Simulation summary

1. hcp La (P63/mmc), at 8 GPa: r2SCAN+SOC (remark: doubtful) density of states N(E) averaged over approximately EF ± 0.2 eV 1.372 states/eV per atom
2. SnSi₇ (P-4m2), in the GeSi₇ lattice: LDA calculated bandgap energy 0.00 eV
3. BaSi (Cmcm): PBEsol density of states N(E) averaged over approximately EF ± 0.2 eV 0.336 states/eV per atom, unscreened plasma energy averaged over polarisation directions 2.012 eV, (ρλ)_avg over directions 50.36 10⁻¹⁶ Ω m²
4. TaWSi (P3m1): PBEsol ρ_calc 13.37 g/cm3, average nearest-neighbor distance ⟨dNN⟩ 2.557 angstrom, lattice constant a 3.170 angstrom, lattice parameter c 5.607 angstrom, mean bond length between the W site and its 6 nearest neighbours 2.611 angstrom
5. YTiGa (P4/nmm): PET-OMat-S (machine-learned potential) G_Hill 32.88 GPa, modulus of elasticity (Hill average) 85.22 GPa, single-crystal elastic constant C11 100.5 GPa, single-crystal elastic constant C12 69.07 GPa, single-crystal elastic constant C13 44.68 GPa, single-crystal elastic constant C33 109.9 GPa
6. CsCl-type AgMg: LDA frequency of the highest optical mode at Γ in the computed cell 256.9 cm-1, Poisson's ratio (Hill) 0.320, polycrystalline P-wave velocity 4.439 km/s, transverse sound velocity vt of the polycrystalline aggregate 2.286 km/s, elastic-constant Debye temperature TD 296.5 K
7. B1 ScAs, +2% (001) biaxial strain: r2SCAN electron-phonon resistivity at 300 K 21.2 micro-ohm cm [measured: unstrained ScAs (Fm-3m): resistivity 219 μΩ cm (powder, 300 K, four-lead)]
8. Pt₂AgTi (P-6m2): r2SCAN lowest zone-center optical phonon frequency (negative if imaginary) 48.06 cm-1
9. wurtzite ZnS (P63mc), -1% biaxial strain in the (0001) plane: r2SCAN atomic volume 19.3 A^3/atom [measured: unstrained ZnS (P63mc): volume 19.81 Å³/atom (diffraction)]
10. NbVCN (P3m1): PBEsol ρ_calc 7.310 g/cm3, average nearest-neighbor distance ⟨dNN⟩ 2.102 angstrom, lattice constant a 2.921 angstrom, lattice parameter c 5.221 angstrom, mean bond length between the V site and its 6 nearest neighbours 2.086 angstrom
11. Ru₂TiLu (Fm-3m): LDA atomic volume 15.4 A^3/atom
12. AuPd2In (P-3m1): r2SCAN single-crystal elastic constant C33 251.4 GPa, single-crystal elastic constant C44 53.53 GPa, Poisson's ratio (Hill) 0.409, polycrystalline P-wave velocity 3.564 km/s, transverse sound velocity vt of the polycrystalline aggregate 1.400 km/s, elastic-constant Debye temperature TD 182.8 K